{"formula": "Ti3WAu2", "sg": "P4/mmm", "xc": "TM", "remark": "doubtful", "maximum local spin moment [Bohr magnetons]": 0.715}
{"formula": "MnSnF6", "sg": "P-1", "xc": "DFT (PBEsol)", "maximum local spin moment [Bohr magnetons]": 4.287}
{"formula": "InGeCrF6", "sg": "P3", "case": "-1.5% uniaxial strain along [11-20]", "xc": "rVV10", "maximum local spin moment [Bohr magnetons]": 2.471, "strain energy Es [meV/atom]": 0.465, "uniaxial tensile stress (negative in compression) [GPa]": -0.608}
{"formula": "vanadium ditelluride (VTe2)", "sg": "P-6m2", "case": "-1% biaxial strain in the (0001) plane", "xc": "SOGGA", "maximum local spin moment [Bohr magnetons]": 0.901}
{"formula": "ZnNi4Yb", "sg": "F-43m", "case": "on the lattice of YbNi4Au", "xc": "r2SCAN meta-GGA", "remark": "4f moments left out", "maximum local spin moment [Bohr magnetons]": 0.397}
{"formula": "Sn2Ni2PbO7", "sg": "I4/mmm", "xc": "r2SCAN meta-GGA", "remark": "not the ground state", "maximum local spin moment [Bohr magnetons]": 1.688}
{"formula": "Fe2TlNaSe4", "sg": "C2", "case": "on the lattice of NaTlFe2S4", "xc": "mTASK", "maximum local spin moment [Bohr magnetons]": 3.252}
{"formula": "RhFr2F5", "sg": "P4/mmm", "xc": "r2SCAN meta-GGA", "maximum local spin moment [Bohr magnetons]": 0.000}
{"formula": "copper chromium diselenide (CuCrSe2)", "sg": "R3m", "xc": "HSE12s", "maximum local spin moment [Bohr magnetons]": 3.209}
{"formula": "CuV2O6", "sg": "P-1", "case": "+1% uniaxial strain along [001]", "xc": "SCAN+rVV10", "maximum local spin moment [Bohr magnetons]": 0.684, "expt.": "CuV2O6 (P-1): ordered moment 0.72 μB (for Cu, assuming one of two possible magnetic structures, extrapolated to 0 K, by neutron diffraction, on a powder)"}
{"formula": "Cd5NiO6", "sg": "C2/m", "xc": "HSE06 hybrid DFT", "maximum local spin moment [Bohr magnetons]": 1.751}
{"formula": "NiCaO2", "sg": "Cmcm", "xc": "r2SCAN meta-GGA", "maximum local spin moment [Bohr magnetons]": 0.000}
{"formula": "Sr2CoI6", "sg": "C2/m", "xc": "DFT-LDA", "maximum local spin moment [Bohr magnetons]": 2.245}
{"formula": "FeCa2O3", "sg": "P-3m1", "xc": "ωB97X", "maximum local spin moment [Bohr magnetons]": 3.668}
{"formula": "GaMn2AgSe4", "sg": "I-42m", "xc": "PBEsol+SOC", "remark": "not the ground state", "maximum local spin moment [Bohr magnetons]": 4.282, "magnitude of the largest atomic orbital magnetic moment [Bohr magnetons]": 0.011}
{"formula": "MoV3Se2Te6", "sg": "P3m1", "xc": "HSE06 hybrid DFT", "maximum local spin moment [Bohr magnetons]": 1.514}
{"formula": "ZnCoSr2O2Se2", "sg": "P3m1", "case": "-1.5% uniaxial strain along [11-20]", "xc": "v2-sregTM", "remark": "not the ground state", "maximum local spin moment [Bohr magnetons]": 2.439}
{"formula": "CrRbS2", "sg": "R3m", "case": "-2% biaxial strain in the (10-10) plane", "xc": "revTPSS", "maximum local spin moment [Bohr magnetons]": 2.986}
{"formula": "ErTlTe2", "sg": "R-3m", "xc": "PBEsol+SOC", "remark": "not the ground state", "maximum local spin moment [Bohr magnetons]": 2.422}
{"formula": "manganese metasilicate (MnSiO3)", "sg": "Pmma", "case": "on the lattice of CuSiO3", "xc": "r2SCAN meta-GGA", "maximum local spin moment [Bohr magnetons]": 4.506}
{"formula": "KY2FeO6", "sg": "R-3", "xc": "TPSSh", "maximum local spin moment [Bohr magnetons]": 2.540}
{"formula": "Fe2As2O7", "sg": "C2/m", "case": "on the lattice of Fe2P2O7", "xc": "HSEsol", "maximum local spin moment [Bohr magnetons]": 3.654}
{"formula": "CdNiSnSe4", "sg": "I-4", "case": "on the lattice of CdZnSnSe4", "xc": "r2SCAN meta-GGA", "maximum local spin moment [Bohr magnetons]": 1.290}
{"formula": "VMoTe4", "sg": "P-6m2", "case": "-4.5% uniaxial strain along [1-100]", "xc": "r2SCAN meta-GGA", "maximum local spin moment [Bohr magnetons]": 1.193}